First-principles data

Compound & Space group & Case & Method & Remark & Calculated bandgap [eV] & experiment \\
\hline
monoclinic hafnium oxide & - & - & GW (G0W0 from PBE) & - & 5.62 & band gap 5.8 eV (monoclinic) \\
orthorhombic strontium hydride & - & (001) plane strained biaxially by -2.4% & HSE06@PBE & - & 4.15 & - \\
TiMn$_{2}$ Laves phase & - & (0001) plane strained biaxially by -2.4% & DFT (PBEsol) & - & 0.00 & - \\
GaB$_{5}$N$_{4}$P$_{2}$ & Cm & - & DFT (r2SCAN) & - & 0.92 & - \\
SnGeS$_{4}$ & P$\bar{3}$m1 & at the lattice parameters of SnGeSe$_{4}$ & optB86b-vdW & doubtful: so small a gap may close between the k-points & 0.02 & - \\
corundum-type Mg$_{4}$Ta$_{2}$O$_{9}$ & - & (11$\bar{2}$0) plane strained biaxially by +1.2% & optB88-vdW & - & 4.36 & - \\
Hf3TiN4 & I4/mmm & - & DFT (PBE) & - & 0.00 & - \\
Pb3MgS4 & R-3m & - & DFT (r2SCAN) & - & 0.55 & - \\
ScAlGa$_{2}$N$_{4}$ & Pm & - & HSE06+D3(BJ)-ATM & - & 3.80 & - \\
BaCaZr2O6 & P4/mmm & at 8 GPa & RPBE & - & 3.28 & - \\
InGa$_{5}$N$_{6}$ & R3 & - & HSE06@PBE & - & 2.33 & - \\
SnSi4Ge5 & Cm & +1.5% uniaxial strain along [001] & GFN1-xTB (tight binding) & - & 0.30 & - \\
Pb$_{2}$CGe & P3m1 & - & optB86b-vdW & - & 0.00 & - \\
SrLaNi2S6 & Fm-3m & - & DFT (r2SCAN) & - & 0.00 & - \\
PtNi$_{3}$ & Cmmm & - & LAK & - & 0.00 & - \\
hexagonal cesium cadmium bromide & - & - & PW91 & - & 2.92 & optical gap 4.1 eV (experimental value quoted from earlier work) \\
PbCl2 & Fm-3m & +1.5% uniaxial strain along [110] & hybrid DFT (HSE06) & - & 4.36 & unstrained PbCl2 (orthorhombic, Pnma): band gap 4.86 eV (5 K, from n=1 and n=2 excitons, assumed hydrogenic, exciton series) \\
GeSi$_{4}$C$_{4}$Sn & Imm2 & (001) plane strained biaxially by +2% & DFT-LDA & - & 0.00 & - \\
Cd$_{2}$HgF$_{6}$ & P$\bar{3}$m1 & (0001) plane strained biaxially by -3% & DFT-LDA & - & 1.61 & - \\
NaLiS$_{2}$ & P6$_{3}$/mmc & uniaxially strained by +1.6% along [1$\bar{1}$00], zero transverse strain & PBE0@PBE & - & 2.72 & - \\
germanium monosulfide & - & ultrathin sheet, at the lattice parameters of GeSe & DFT (PBE) & - & 1.72 & - \\
gamma-Si3N4 & Fd-3m & - & revPBE & - & 3.39 & band gap 4.8 eV (c (cubic)) \\
Tl3Br2I & P-6m2 & - & DFT (PBE) & - & 1.71 & - \\
GeBi$_{3}$SbS$_{7}$ & P3m1 & (0001) plane strained biaxially by -3% & rev-vdW-DF2 & - & 0.65 & - \\